Computed values

monoclinic ZrSnO₄ (space group #13) was studied in r2SCANh, where its computed minimum direct band gap equals 5.30 eV, its computed band gap in the presence of spin-orbit coupling equals 5.12 eV, its density ρ equals 6.26 g/cm³ and its decomposition energy (negative if stable) equals 40 meV per atom.
Within Boltzmann equation in r2SCAN, triclinic Ag₂HgSnTeSe₃ (space group #1) (temperature: 300) is found to have a mean phonon Γ/ω (r2SCAN, 300 K) of 9.4 %.
Within r2SCAN+rVV10 with independent particles and HSE06's gap, trigonal InSiS₃ (space group #162) is found to have a polarization anisotropy of the absorption onset of 0.01 eV, an IPA optical dielectric constant of 6.46, a maximum theoretical power conversion efficiency (PCE) of a solar absorber layer 500 nm thick of 3.6 % and an absorption coefficient at 589 nm of 0.00 per μm.
orthorhombic HfNb₃C₄ (space group #65) was studied in r²SCAN, where its formation energy from the elements equals -0.8 eV per atom.
Within r2SCAN+rVV10, tetragonal Ca₂HgCdSe₄ (space group #121) is found to have a density ρ of 4.64 g/cm³, a decomposition energy (negative if stable) of 217 meV per atom and a crystal binding energy relative to isolated atoms of 3.35 eV per atom.
Within a learned potential, at 300 K with vibrations, on a structure that the potential relaxed and DFT didn't, MgZr2O5 (space group Cmcm) is found to have a MLIP atomic volume at 300 K with phonon contributions of 13.46 A^3/atom.
Within HSEsol, calcium-ferrite-type CaGa₂O₄ (space group #62) is found to have a computed minimum direct band gap of 5.38 eV, a density ρ of 5.78 g/cm³ and a decomposition energy (negative if stable) of -1 meV per atom.
Within r²SCAN, monoclinic MgCr₂Se₄(001) surface (space group #12) is found to have a surface formation energy of 0.4 J/m².
Y3AlO6 (space group Cmc21) (wavelength: 589) was studied in HSE06 with independent particles, where its optical absorption coefficient at 589 nm (HSE06 bands) equals 0 per μm, its electronic dielectric constant ε∞ (HSE06, IPA) equals 3.37 and its Vd (HSE06 bands) equals 54.0.
monoclinic SbS₂(111̄) surface (space group #4) was studied in r2SCAN+rVV10, where its surface formation energy equals 0.3 J/m².
Within HSE06, orthorhombic BaGe₆N₈ (space group #44) is found to have a mean free path above which phonons carry half of the heat at 300 K (Boltzmann transport, HSE06) of 28.5 nm, an isotopically pure mean κL at 300 K (HSE06, BTE) of 10.31 W/(m K) and a 4ph share of the total scattering rate of heat-carrying phonons at 300 K (HSE06 phonon BTE) of 7.6 %.
monoclinic CuCdAlTe₃ (space group #9) (temperature: 300, mass of: Al, mass: 88.0) was studied in Boltzmann equation in the hybrid HSE06, with Al's mass set to 88, where its wave-like tunneling fraction of κL at 300 K from the HSE06 Boltzmann transport equation with one element's atomic mass altered equals 2.00 %, its 4ph share of the total scattering rate of heat-carrying phonons at 300 K (HSE06 phonon BTE, mass substitution on one element) equals 14.0 %, its median mean free path for heat conduction at 300 K from the phonon Boltzmann equation with HSE06 and a modified mass for one element equals 156.0 nm, its a-axis phonon thermal conductivity κph at T = 300 K from HSE06 Boltzmann transport with one element's mass artificially changed equals 4.48 W/(m K), its κL along b at 300 K (BTE, HSE06, one element's mass modified) equals 4.01 W/(m K) and its HSE06 phonon thermal conductivity in the c direction at 300 K from the Boltzmann transport equation with the mass of one atomic species changed equals 4.45 W/(m K).
In experiments on RuGe (P213), the band gap is 0.15 eV (B20 cubic, ceramic, electrical resistivity). B20 RuGe (space group #198) was studied in r2SCAN0, where its computed band gap Eg equals 1.4 eV.
orthorhombic ZrMnSi₂(101) surface (space group #71) was studied in r²SCAN, where its surface formation energy equals 2.0 J/m².
orthorhombic MnFe₂Ge₃(041) surface (space group #65) was studied in r²SCAN, where its surface formation energy equals 1.4 J/m².
cubic Ba₂YPaO₆ (space group #225) was studied in HSE06, where its computed minimum direct band gap equals 5.56 eV.